{"compound": "hexagonal Zr2Sn", "space_group": "P6_3/mmc, No. 194", "method": "DFT-PBEsol", "V/N [A^3/atom]": 21}
{"compound": "orthorhombic ordered Ga0.5Al0.5I2", "space_group": "Pnna, No. 52", "method": "DFT-r2SCAN", "V/N [A^3/atom]": 42}
{"compound": "monoclinic B2S3", "space_group": "Cc, No. 9", "method": "DFT-r2SCAN", "V/N [A^3/atom]": 14, "experimental value": "B2S3 (P21/c): volume = 20.04 Å³/atom (diffraction)"}
{"compound": "hexagonal Ni3GaTe2", "space_group": "P6_3/mmc, No. 194", "method": "DFT-r2SCAN", "V/N [A^3/atom]": 19}
{"compound": "tetragonal Sr6CaBi2F10", "space_group": "I4/mmm, No. 139", "method": "DFT-r2SCAN", "V/N [A^3/atom]": 20}
{"compound": "MgAgP", "space_group": "P-43m", "method": "DFT-r2SCAN", "V/N [A^3/atom]": 18}
{"compound": "monoclinic Pb2O3", "space_group": "P2_1/c, No. 14", "method": "DFT-HSE06", "V/N [A^3/atom]": 16, "experimental value": "volume = 15.28 Å³/atom (diffraction)"}
{"compound": "monoclinic Mg8Ru5Os3B32", "space_group": "Pm, No. 6", "method": "r2SCAN+rVV10", "V/N [A^3/atom]": 9}
{"compound": "monoclinic Sr3La2O6", "space_group": "C2/m, No. 12", "method": "DFT-r2SCAN", "V/N [A^3/atom]": 19}
{"compound": "triclinic V2OF9", "space_group": "P-1, No. 2", "method": "r2SCAN+U+rVV10", "V/N [A^3/atom]": 13}
{"compound": "In3S4", "space_group": "P-43m", "method": "DFT-r2SCAN", "V/N [A^3/atom]": 28, "experimental value": "In3S4 (Fd-3m): volume = 22.02 Å³/atom (diffraction)"}
{"compound": "monoclinic Lu2ScGaO6", "space_group": "P2_1/c, No. 14", "method": "DFT-r2SCAN", "V/N [A^3/atom]": 11}
{"compound": "tetragonal MgCuAs", "space_group": "I-4c2, No. 120", "method": "DFT-r2SCAN", "V/N [A^3/atom]": 17, "experimental value": "MgCuAs (P4/nmm): volume = 16.31 Å³/atom (diffraction)"}
{"compound": "tetragonal Sc2PSe", "space_group": "P4/mmm, No. 123", "method": "DFT-r2SCAN", "V/N [A^3/atom]": 19}
{"compound": "trigonal LiSc2O3", "space_group": "P-3m1, No. 164", "method": "DFT-r2SCAN", "V/N [A^3/atom]": 10}
{"compound": "trigonal ScTi2B2N2", "space_group": "P-3m1, No. 164", "method": "DFT-r2SCAN", "V/N [A^3/atom]": 10}
{"compound": "trigonal ScMg6Ti2C", "space_group": "P-3m1, No. 164", "method": "DFT-r2SCAN", "V/N [A^3/atom]": 20}
{"compound": "orthorhombic Cs2TlAs3P4", "space_group": "Pnma, No. 62", "method": "r2SCAN+rVV10", "V/N [A^3/atom]": 31}
{"compound": "orthorhombic LiLuNi2Zn2", "space_group": "Cmmm, No. 65", "method": "DFT-r2SCAN", "V/N [A^3/atom]": 15}
{"compound": "Hg2TeF5", "space_group": "C2", "method": "r2SCAN+rVV10", "V/N [A^3/atom]": 19}
{"compound": "tetragonal PtScTe", "space_group": "P4/nmm, No. 129", "method": "r2SCAN+rVV10", "V/N [A^3/atom]": 21}
{"compound": "hexagonal delafossite CuScO2", "method": "r2SCAN+U", "V/N [A^3/atom]": 13, "experimental value": "volume = 12.78 Å³/atom (200 K, diffraction)"}
{"compound": "rhombohedral PdTe3", "space_group": "R-3m, No. 166", "method": "r2SCAN+rVV10", "V/N [A^3/atom]": 26}
{"compound": "monoclinic SrTeO3", "space_group": "P2_1/c, No. 14", "method": "DFT-HSE06", "V/N [A^3/atom]": 17, "experimental value": "SrTeO3 (C2): volume = 17.89 Å³/atom (295 K, diffraction)"}
{"compound": "tetragonal Zr4Nb3VC4N4", "space_group": "P4mm, No. 99", "method": "DFT-r2SCAN", "V/N [A^3/atom]": 12}
{"compound": "tetragonal Au3Sn4SiP6", "space_group": "I-42m, No. 121", "method": "r2SCAN+rVV10", "V/N [A^3/atom]": 21}
{"compound": "hexagonal Ti3SiC3", "space_group": "P6_3/mmc, No. 194", "method": "DFT-r2SCAN", "V/N [A^3/atom]": 11}
{"compound": "Hf2CTe", "space_group": "P63/mmc", "method": "DFT-r2SCAN", "V/N [A^3/atom]": 18}
{"compound": "tetragonal ordered WGe0.5Si1.5", "space_group": "P4mm, No. 99", "method": "DFT-r2SCAN", "V/N [A^3/atom]": 14}
{"compound": "triclinic ErBO3", "space_group": "P-1, No. 2", "method": "PBE0", "V/N [A^3/atom]": 10, "experimental value": "ErBO3 (C2/c): volume = 10.79 Å³/atom (293 K, diffraction)"}
{"compound": "monoclinic Ta2TeO8", "space_group": "P2_1/c, No. 14", "method": "DFT-HSE06", "V/N [A^3/atom]": 12}
{"compound": "trigonal MgZrTe2I2", "space_group": "P-3m1, No. 164", "method": "r2SCAN+D4", "V/N [A^3/atom]": 33}